Simulation summary

ZrHf$_2$Se$_4$Te$_2$ (C2/m) by r2SCAN+D3(BJ) → formation energy from the elements -1.37 eV per atom
V$_3$WO$_8$ (Pmm2) by PBEsol → formation energy from the elements -2.24 eV per atom
Co2Al5 (C2/m) by AM05 (remark: doubtful: it includes the strain energy of another functional's geometry) → formation energy from the elements -0.34 eV per atom; vs measured: Co2Al5 (P63/mmc): formation enthalpy -70 kcal/mol (298 K)
SrBaH$_3$NO$_6$ (P$\bar{6}$) by MACE-MPA-0 (machine-learned potential) → formation energy from the elements -1.72 eV per atom
Ta4Ti2NbVB8 (C2/m) by WC (remark: doubtful: it includes the strain energy of another functional's geometry) → formation energy from the elements -0.64 eV per atom
Zn$_3$Mg$_3$SSe$_5$ (Cm) by PET-MAD-S 1.6 (machine-learned potential) → formation energy from the elements -1.17 eV per atom
Pt$_2$Si$_3$ (P6$_3$/mmc) by rSCAN (remark: doubtful: it includes the strain energy of another functional's geometry) → formation energy from the elements -0.47 eV per atom
ZnGeN$_2$ (P2$_1$/c) by PET-MAD-S 1.6 (machine-learned potential) → formation energy from the elements -0.29 eV per atom
ferroelectric NbLiO$_3$ (R3c) by PBE (remark: doubtful: it includes the strain energy of another functional's geometry) → formation energy from the elements -2.55 eV per atom; vs measured: formation enthalpy -1342 kJ/mol (rhombohedral, powder, 298 K, oxide melt solution calorimetry with thermochemical cycle)
GaIn$_2$P$_3$ (Cmc2$_1$) by PBE → formation energy from the elements -0.28 eV per atom
ScYLa$_2$O$_6$ (R3) by r2SCAN (remark: doubtful: it includes the strain energy of another functional's geometry) → formation energy from the elements -3.82 eV per atom
TiWO4 (Pc) by PBE (remark: doubtful: it includes the strain energy of another functional's geometry) → formation energy from the elements -2.30 eV per atom
NiTiSi$_2$ (Pmn2$_1$) by LDA → formation energy from the elements -0.59 eV per atom
AlGa$_4$As$_5$ (Imm2) by PBE (remark: doubtful: it includes the strain energy of another functional's geometry) → formation energy from the elements -0.36 eV per atom
MoNbS$_3$Se (Cm) by PBE+D3(BJ) → formation energy from the elements -1.01 eV per atom
Pb$_2$SSe (R$\bar{3}$m) by LDA (remark: doubtful: it includes the strain energy of another functional's geometry) → formation energy from the elements -0.54 eV per atom
GeSi$_3$ (P2/m) by revPBE → formation energy from the elements 0.03 eV per atom
SnVNb$_2$O$_8$ (Imm2) by PBEsol → formation energy from the elements -2.38 eV per atom
hexagonal TiBaS$_3$ (P6$_3$/mmc) by SevenNet-0 (machine-learned potential) → formation energy from the elements -1.69 eV per atom
ZnMg$_2$O$_3$ (I4/mmm) by PBEsol → formation energy from the elements -2.30 eV per atom
Cd$_3$ZnTe$_3$Se (R3m) by LDA → formation energy from the elements -0.40 eV per atom
SnCa$_9$Ge$_2$O$_3$ (P$\bar{3}$m1) by revTPSS (remark: doubtful: it includes the strain energy of another functional's geometry) → formation energy from the elements -1.65 eV per atom
ZrSn3S8 (P-3m1) by PET-MAD-S 1.6+D3(BJ) (machine-learned potential) → formation energy from the elements -0.89 eV per atom
D03 AlCu$_3$ by PET-MAD-S 1.6 (machine-learned potential) → formation energy from the elements -0.18 eV per atom; vs measured: AlCu3 (phase not stated): formation enthalpy -16.8 kcal/mol (298 K)
NiLaBN (P4/nmm) by PBEsol → formation energy from the elements -1.03 eV per atom
Cu$_3$Au (P$\bar{6}$m2) by PBEsol → formation energy from the elements 0.07 eV per atom; vs measured: Cu3Au (phase not stated): formation enthalpy -6.84 kcal/mol (298.15 K)
Co$_2$FeWP$_2$ (Pmn2$_1$) by PBE (remark: doubtful: it includes the strain energy of another functional's geometry) → formation energy from the elements -0.44 eV per atom
AlGaO$_3$ (Cm) by revPBE → formation energy from the elements -2.32 eV per atom
Sn$_2$CuAg$_3$ (Immm) by PBE (remark: doubtful: it includes the strain energy of another functional's geometry) → formation energy from the elements 0.11 eV per atom
BiBr$_3$ (C2/m) by rev-vdW-DF2 → formation energy from the elements -0.99 eV per atom; vs measured: BiBr3 (P21/c): formation enthalpy -276.1 kJ/mol (298 K)
Al$_2$Ga$_3$AsSb$_4$ (Imm2) by PBE (remark: doubtful: it includes the strain energy of another functional's geometry) → formation energy from the elements -0.19 eV per atom
Cd$_2$PI (P3m1) by PBEsol → formation energy from the elements -0.25 eV per atom